First-principles data

Formula & Symmetry & Case & Functional & Mean atomic volume [Å3/atom] & experiment \\
\hline
CaLa2O4 & Fd-3m & - & r2SCAN+D3(BJ) & 18 & - \\
HfNb2TaC4 & Pmmm & - & DFT-PBEsol & 11 & - \\
PtRu & R-3m & - & DFT-r2SCAN & 14 & - \\
CsRb4Cl5 & Immm & - & DFT-HSE06 & 38 & - \\
ZnAs & Pbca & -2.4% uniaxial strain along [010] & PET-MAD-S 1.6 (machine-learned potential) & 19 & unstrained ZnAs (Pbca): volume = 19.46 Å³/atom (100 K, diffraction) \\
LiZrRhGe & F-43m & - & revPBE0 & 15 & - \\
Ti4InGa & C2/m & - & AM05 & 17 & - \\
Ag2Cu5 & I4/mmm & - & MACE-MPA-0 (machine-learned potential) & 14 & - \\
MgCu2S2 & P-3m1 & - & DFT-HSE06 & 16 & - \\
TaCrC & P3m1 & under biaxial strain of +1.5% in the (11-20) plane & AM05 & 12 & - \\
HfZr2TiO8 & I-42m & - & DFT-PBEsol & 11 & - \\
KRbAu2 & P4/mmm & - & PBE0 & 34 & - \\
Ga3PAsSb & Imm2 & - & r2SCAN+SOC & 24 & - \\
scheelite-type BaMoO4 & I41/a & +0.75% biaxial strain in the (001) plane & vdW-DF3-opt1 & 16 & unstrained BaMoO4 (I41/a): volume = 16.67 Å³/atom (298 K, diffraction) \\
TiAu2Ga & P63/mmc & - & DFT-r2SCAN & 17 & - \\
Ti6PtTe2 & P-62m & - & DFT-r2SCAN & 18 & - \\